Benchmark for C6H10N18O2 (P-1)

Volume. Calculations give 9.69 Å³/atom with r2SCAN+rVV10. Experiment gives 10.02 Å³/atom (173 K, diffraction).